Simulation summary

We ran DFT (PBE) on silicon dicarbide (SiC2) (P-3m1) ((0001) in-plane biaxial strain of +0.5%) and found that its calculated band gap is 0.2 eV.

We ran GFN1-xTB (tight binding) on beta-trisilicon tetranitride (pressure: 4 GPa, input structure: P63/m) and found that its calculated band gap is 5.0 eV. In experiments on Si3N4 (amorphous) at ambient pressure, the band gap is 5.0 eV (stoichiometric).

We ran PBE+D3(BJ) on MoSeTe (P21/m) and found that its calculated band gap is 0.0 eV.

We ran revPBE+D3(BJ) on CaSbBr (Fmmm) and found that its calculated band gap is 0.0 eV.

We ran PBEsol0 on Sc3Ga2AlN6 (Cm) ((100) in-plane biaxial strain of +1.6%, no out-of-plane cell relaxation) and found that its calculated band gap is 4.0 eV.

We ran WC on Ag2Cu2SeTe (P4mm) (on the lattice of Na2Cu2SeTe) and found that its calculated band gap is 0.0 eV.

When wurtzite indium(III) phosphide is calculated with r2SCAN+D4, the calculated band gap is 1.2 eV. In the lab, InP (P63mc) shows a band gap of 1.42 eV (nanostructure, 300 K, photoluminescence).

We ran GW (G0W0 from PBE) on CsBa2AsCl2 (P-6m2) and found that its calculated band gap is 1.8 eV.

When SnS2 (P42/mnm) is calculated with WC, the calculated band gap is 0.0 eV. In the lab, SnS2 (hexagonal, P-3m1) shows a band gap of 2.3 eV.

When strontium zirconium oxide (SrZrO3) (Pnma) is calculated with RPBE, the calculated band gap is 3.8 eV.

We ran HSE06@PBE on LiInO2 (I41/amd) (-3.6% biaxial strain in the (001) plane) and found that its calculated band gap is 3.2 eV. When unstrained LiInO2 (tetragonal, I41/amd) is measured, the band gap is 4.0 eV (powder, UV-vis diffuse reflectance).

When alpha-beryllium dichloride is calculated with DFT-LDA, the calculated band gap is 6.1 eV.

When ordered Ge2.5Sn0.5N4 (Pm) is calculated with HSEsol, the calculated band gap is 2.6 eV.

We ran DFT (PBE) on ordered In1.5Al0.5O3 (R3) (sheared by +4.5% between the [11-20] and [0001] axes) and found that its calculated band gap is 1.5 eV.

We ran DFT (PBEsol) on ordered MgS0.875Se0.125 (P3m1) (+1% uniaxial deformation along [0001], cell otherwise fixed) and found that its calculated band gap is 2.6 eV.

When Na4SSe (P4/mmm) (-1% biaxial strain in the (001) plane) is calculated with DFT (PBEsol), the calculated band gap is 2.2 eV.